Simulation summary

Crystal	Symmetry	Case	Functional	Remark	Result	experiment
TiAsTe	Immm, #71	-	PBEsol	-	volume 20 Å^3/atom	volume = 20.00 Å³/atom (153 K, diffraction)
vacancy-ordered double perovskite Rb2PdCl6	-	-	PBEsol	doubtful	relative permittivity ε_r (electronic contribution, averaged over directions) 3.798; zero-frequency electronic refractive index (directional average) 1.949	-
BiSb3Se2Te4	Cm	-	MACE-MPA-0 (machine-learned potential)	without LO-TO splitting	highest Γ-point phonon frequency 177 cm^-1	-
CdCl2-type CoCl2	-	freestanding sheet, number of layers: 2	rev-vdW-DF2	-	net magnetic moment μ 1.0 Bohr magnetons per atom	-
SrAg5	P6/mmm	K substituting for Sr, 25% K	PBE	-	DOS within ~0.4 eV of E_F 0.338 states/eV per atom	-
TiTaCN	R3m, #160	-	rev-vdW-DF2	-	DOS within ~0.4 eV of E_F 0.330 states/eV per atom	-
Ir	-	thin (001)-oriented layer, around 10 angstroms thick, outermost iridium swapped out for cobalt	PBE	-	computed energy band gap 0.0 eV	-
WMo2	I4/mmm, #139	(001)-oriented surface, film 9.4 angstroms in thickness	PBE	doubtful: it includes the strain energy of another functional's geometry	γ_surf 3.1 J m-2	-
HfTa2Nb3N6	Pm, #6	-	r2SCAN	-	DOS within ~0.4 eV of E_F 0.261 states/eV per atom	-
beta-GaSe	P6_3/mmc, #194	freestanding sheet, 1-layer slab	HSE06@PBE	-	IP 6.3 eV	GaSe (phase not stated): ionisation energy = 5.4 eV
CdFeBr4	C2/m, #12	freestanding sheet, 1-layer slab	rVV10	-	E_form -0.8 eV atom⁻¹	-
InGaNAs	P3m1, #156	(11-20)-oriented surface, film 5.3 angstroms in thickness	PBE	doubtful: it includes the strain energy of another functional's geometry	γ_surf 0.0 J m-2	-
KHg2	-	thin (110)-oriented layer, ~9 Å thick	PBEsol	-	computed energy band gap 0.0 eV	-
W3MoS8	Imm2, #44	neutral S_W (site 2 of 2), 24-atom simulation cell, with respect to the elemental phases	PBE+D3(BJ)	-	formation energy 5.7 eV	-
Zr3TaC4	Pm-3m, #221	-	PET-OMAD-S (machine-learned potential)	-	volume 12 Å^3/atom	-
ScGa2AlO6	R3, #146	-	SevenNet-0+D3(BJ) (machine-learned potential)	-	E_form -2.6 eV atom⁻¹	-